DFT results

LaB$_2$ in #191, biaxially strained by +3% in the (11$\bar{2}$0) plane
functional: PBEsol
remark: without LO-TO splitting
ω$_{max}$(Γ): 698 cm-1

BiGaSe$_2$Te in #160
functional: PET-MAD-S 1.6+D3(BJ) (machine-learned potential)
remark: without LO-TO splitting
ω$_{max}$(Γ): 191 cm-1

MnNi6Pt in P4/mmm
functional: MACE-MPA-0 (machine-learned potential)
remark: without LO-TO splitting
ω$_{max}$(Γ): 240 cm-1

elpasolite dipotassium sodium hexafluoroaluminate, biaxially strained by -1% in the (111) plane
functional: r2SCAN
remark: without LO-TO splitting
ω$_{max}$(Γ): 599 cm-1
measured: unstrained K2NaAlF6 (Fm-3m): highest zone-centre phonon = 590 cm⁻¹ (infrared band)

zinc-blende InSb in F-43m, -1% uniaxial strain along [111]
functional: PBE+D3
remark: without LO-TO splitting
ω$_{max}$(Γ): 173 cm-1
measured: unstrained InSb (zincblende, F-43m): highest zone-centre phonon = 179.6 cm⁻¹ (300 K, polarized micro-Raman)

HfO2 in P3121
functional: LDA
remark: doubtful; without LO-TO splitting
ω$_{max}$(Γ): 971 cm-1
measured: HfO2 (monoclinic, P21/c): highest zone-centre phonon = 774 cm⁻¹ (highest Raman-active mode, Raman spectroscopy)

Na$_3$As (sodium arsenide) in #225, -0.5% [110] uniaxial strain
functional: SevenNet-0+D3(BJ) (machine-learned potential)
remark: without LO-TO splitting
ω$_{max}$(Γ): 186 cm-1

MgCdSn$_2$O$_6$ in #146
functional: MACE-MPA-0 (machine-learned potential)
remark: without LO-TO splitting
ω$_{max}$(Γ): 601 cm-1

InCu$_3$O$_2$ in #166
functional: PBEsol
remark: without LO-TO splitting
ω$_{max}$(Γ): 610 cm-1

alpha-SnO in P4/nmm
functional: revPBE+D3(BJ)
remark: without LO-TO splitting
ω$_{max}$(Γ): 524 cm-1

CSi2N4 in P21/m, +2% uniaxial strain along [010], other dimensions held
functional: GFN1-xTB (tight binding)
remark: without LO-TO splitting
ω$_{max}$(Γ): 1081 cm-1

ordered PbSe$_{0.5}$Te$_{0.5}$ in #166, at 0.5 GPa
functional: AM05
remark: without LO-TO splitting
ω$_{max}$(Γ): 126 cm-1

NbMo$_2$ in #139
functional: PET-OMAD-S (machine-learned potential)
remark: without LO-TO splitting
ω$_{max}$(Γ): 255 cm-1

In$_2$AlAs$_3$ in #119, biaxially strained by -2.4% in the (110) plane
functional: PBE
remark: without LO-TO splitting
ω$_{max}$(Γ): 337 cm-1

purple plague (AuAl$_2$), [001] axis strained by +1.6%, remaining dimensions unchanged
functional: PET-OMat-S (machine-learned potential)
remark: without LO-TO splitting
ω$_{max}$(Γ): 225 cm-1

ZnSe in P63mc, on the lattice of ZnS
functional: PBE
remark: without LO-TO splitting
ω$_{max}$(Γ): 263 cm-1
measured: unstrained ZnSe (zinc blende, F-43m): highest zone-centre phonon = 205 cm⁻¹ (powder, 300 K, Raman scattering)

rock-salt cesium bromide in #225, biaxially strained by -3% in the (001) plane
functional: PBEsol+D3(BJ)
remark: without LO-TO splitting
ω$_{max}$(Γ): 109 cm-1
measured: unstrained CsBr (Pm-3m): highest zone-centre phonon = 76.39 cm⁻¹ (measured phonon dispersion)

ZrPtS4, sheet, +1% uniaxial strain in its plane, at right angles to a shortest lattice vector
functional: PBEsol
remark: without LO-TO splitting
ω$_{max}$(Γ): 331 cm-1

Ge$_3$C in #12
functional: r2SCAN
remark: without LO-TO splitting
ω$_{max}$(Γ): 848 cm-1

α-alumina in #167, biaxially strained by -2.4% in the (0001) plane
functional: PBE
remark: without LO-TO splitting
ω$_{max}$(Γ): 755 cm-1
measured: unstrained Al2O3 (corundum, R-3c): highest zone-centre phonon = 751 cm⁻¹ (ceramic, Raman backscattering)

rutile-type cobalt(II) fluoride
functional: PET-OMat-S (machine-learned potential)
remark: not the ground state; without LO-TO splitting
ω$_{max}$(Γ): 474 cm-1

MgTiO3 in Pm-3m
functional: MACE-MPA-0 (machine-learned potential)
remark: without LO-TO splitting
ω$_{max}$(Γ): 615 cm-1
measured: MgTiO3 (R-3): highest zone-centre phonon = 714 cm⁻¹ (powder, 293 K, Raman spectroscopy)

K$_2$CdSe$_2$O$_6$ in #166, lattice fixed to that of Rb$_2$CdSe$_2$O$_6$
functional: PBEsol
remark: without LO-TO splitting
ω$_{max}$(Γ): 783 cm-1

GeSSe in #156
functional: r2SCAN+rVV10
remark: without LO-TO splitting
ω$_{max}$(Γ): 369 cm-1

ZnSiN$_2$ (zinc silicon nitride) in #156
functional: PET-OMAD-S (machine-learned potential)
remark: without LO-TO splitting
ω$_{max}$(Γ): 1004 cm-1

PbGe$_3$O$_8$ in #65, lattice fixed to that of PbSn$_3$O$_8$
functional: MACE-MPA-0 (machine-learned potential)
remark: without LO-TO splitting
ω$_{max}$(Γ): 548 cm-1

CoNiSi$_4$ in #123, +2% biaxial strain parallel to (001), zero out-of-plane strain
functional: PBEsol
remark: without LO-TO splitting
ω$_{max}$(Γ): 411 cm-1

LuIn$_3$ in #221
functional: PET-OMat-S (machine-learned potential)
remark: without LO-TO splitting
ω$_{max}$(Γ): 131 cm-1

Ga$_2$O$_2$Se in #139
functional: AM05
remark: without LO-TO splitting
ω$_{max}$(Γ): 643 cm-1

wurtzite aluminum arsenide
functional: LDA
remark: without LO-TO splitting
ω$_{max}$(Γ): 363 cm-1
measured: AlAs (zinc blende, F-43m): highest zone-centre phonon = 363 cm⁻¹ (Raman)

LiRuIn2 in Fm-3m
functional: PET-OMat-S (machine-learned potential)
remark: without LO-TO splitting
ω$_{max}$(Γ): 323 cm-1

w-boron nitride in #186
functional: PBE
remark: without LO-TO splitting
ω$_{max}$(Γ): 1112 cm-1
measured: BN (hexagonal, AA' stacking, P63/mmc): highest zone-centre phonon = 1367 cm⁻¹ (infrared spectroscopy)